Computed values

According to r2SCAN meta-GGA, intermetallic Au8Zn2Cd (space group C2/m) has a density of states within about 0.4 eV of the Fermi level of 0.249 states/eV per atom.
According to DFT (PBEsol), intermetallic PtNi7 (space group Cmmm) (+0.8% (001) biaxial strain) has a magnetic moment of 0.61 μB/atom.
According to DFT (PBEsol), the iron nickel zinc carbide Fe2NiZnC (space group P4/mmm) (120° spiral magnetic order) has a mean distance to the nearest neighbour of 2.013 Å.
At the DFT (PBEsol) level, the magnesium manganese selenide MgMnSe2 (space group P-4m2) (pressurized to 6 GPa) shows a volume of 23.0 Å³/atom.
According to DFT (PBEsol), intermetallic Os4Rh5 (space group I4/mmm) has a volume of 13.7 Å³/atom.
According to PET-OMat-S (machine-learned potential), the barium yttrium copper silicide BaYCu2Si2 (space group P-3m1) has an elastic constant C44 of 31.72 GPa, a Poisson's ratio (Hill average) of 0.329, a longitudinal speed of sound in a polycrystal of 4.215 km/s, a transverse speed of sound in a polycrystal of 2.130 km/s and an elastic Debye temperature of 254.8 K.
According to HSE06 hybrid DFT, YAlPAs (space group Cm) (on the lattice of SbAlPAs) has a calculated band gap of 0.82 eV.
According to HSE06 hybrid DFT, copper zinc germanium selenide (space group Pmn21) (-1.6% (100) biaxial strain) has a calculated smallest direct gap of 1.028 eV. When unstrained Cu2ZnGeSe4 (I-4) is measured, the band gap is 1.38 eV (powder, diffuse reflectance).
At the N12 level, antiperovskite OSnSr3 ([110], [001] shear strain component = +3%) shows an energy relative to the unstrained cell of 3.225 meV/atom and a shear stress of 1.293 GPa.
At the SevenNet-l3i5 (machine-learned potential) level, intermetallic MnNi2Co (space group I4/mmm) shows a bulk modulus of 180 GPa.
According to rSCAN, CdLi2Se4Si (space group I-42m) has a volume of 23.9 Å³/atom.
At the WC level, the rubidium palladium mercury chloride Rb2PdHg2Cl8 (space group C2/m) (remark: doubtful: it relaxed to a cell whose proportions differ from the given one's by over 8%) shows a formation energy of -1.37 eV/atom.
According to MS-B86bl, the manganese silicide Mn3Si4 (space group I4/mmm) (antiferromagnetic order between adjacent (110) planes) (remark: doubtful: it includes the strain energy of another functional's geometry) has an energy relative to the ferromagnetic start of 15.65 meV per Mn atom.
According to DFT-LDA, Ca4PdO6 (space group R-3c) has a calculated band gap of 1.77 eV.
At the TPSSh level, the yttrium scandium indium nitride Y3Sc2InN6 (space group Pmm2) shows a calculated band gap of 1.16 eV.
According to rev-vdW-DF2, CO (space group Pnma) has a calculated band gap of 5.36 eV.
At the MACE-MPA-0 (machine-learned potential) level, the manganese copper nitride Mn2Cu2N (space group P4/mmm) shows a lowest optical phonon at the zone centre (negative if imaginary) of 72.84 cm⁻¹.
According to DSH, In2F3 (space group C2/m) has an onset of strong absorption (10 per μm) of 3.405 eV, a reflectance at 589 nm of 12.18 %, a refractive index at 589 nm of 2.072, an extinction coefficient at 589 nm of 0.000, a refractive index at 193 nm of 1.317 and an extinction coefficient at 193 nm of 1.320.
According to PBEsol+D3, alpha-silver antimony sulfide (space group C2/c) (+2.4% (100) biaxial strain) has a calculated band gap of 1.30 eV. When unstrained AgSbS2 (miargyrite, C2/c) is measured, the band gap is 1.7 eV.
According to rev-vdW-DF2, the lead cadmium bromide Pb2CdBr6 (space group P-31m) (uniaxially strained by -0.5% along [11-20]) has an energy relative to the unstrained cell of 0.092 meV/atom and a uniaxial stress, positive in tension of -0.120 GPa.
At the DFT (PBEsol) level, RbTlLi2Cd2Te4 (space group C222) shows an electron effective mass of 0.35 m_e.
According to PBEsol+DMFT, Ni2MnFe (space group Pmm2) has a largest lasting moment of a d shell in the paramagnet of 2.947 μB and a largest instantaneous moment of a d shell of 3.276 μB.
According to MACE-MPA-0 (machine-learned potential), Al5In2P5Sb2 (space group R3m) has a lowest optical phonon at the zone centre (negative if imaginary) of 34.30 cm⁻¹.
According to r2SCAN meta-GGA, Co6LiZnGa4 (space group I4/mmm) has a volume of 11.3 Å³/atom.
At the r2SCAN-L level, Rb2CoF4 (space group I4/mmm) (+2% uniaxial strain along [110]) shows a magnetic moment of 0.43 μB/atom.
According to MACE-MPA-0 (machine-learned potential), Cu5S4Te (space group I-4) has a shear modulus (Hill average) of 17.43 GPa, a Young's modulus (Hill average) of 48.31 GPa, an elastic constant C11 of 90.34 GPa, an elastic constant C12 of 59.82 GPa, an elastic constant C13 of 63.78 GPa and an elastic constant C33 of 80.79 GPa.
According to HSE06 hybrid DFT, a 2D sheet of ordered PbSe0.5Te0.5 has an electron affinity of 3.29 eV.
According to LAK, Ta2WB6 (space group R-3m) (+2% uniaxial strain along [11-20]) has a density of states within about 0.2 eV of the Fermi level of 0.357 states/eV per atom.
At the PET-OMAD-S+D3(BJ) (machine-learned potential) level, the zirconium iridium rhodium arsenide Zr4IrRh3As4 (space group P-43m) shows a shear modulus (Hill average) of 65.18 GPa, a Young's modulus (Hill average) of 175.4 GPa, an elastic constant C11 of 255.3 GPa, an elastic constant C12 of 157.0 GPa, an elastic constant C44 of 78.73 GPa and a Poisson's ratio (Hill average) of 0.346.
According to r2SCAN+SOC, Zr2Nb2Ge3 (space group C2/m) has a density of states within about 0.2 eV of the Fermi level of 0.406 states/eV per atom.
At the SevenNet-l3i5 (machine-learned potential) level, intermetallic ScTa2Ga4 (space group I4/mmm) (+1.5% (001) biaxial strain) shows an energy relative to the unstrained cell of 4.179 meV/atom and a mean in-plane stress, positive in tension of 2.484 GPa.
According to DFT (PBEsol), IrNi11 (space group P-62m) has a density of states within about 0.4 eV of the Fermi level of 1.535 states/eV per atom, a spin polarisation near the Fermi level of -60.19 % and a largest spin moment on one atom of 0.733 μB.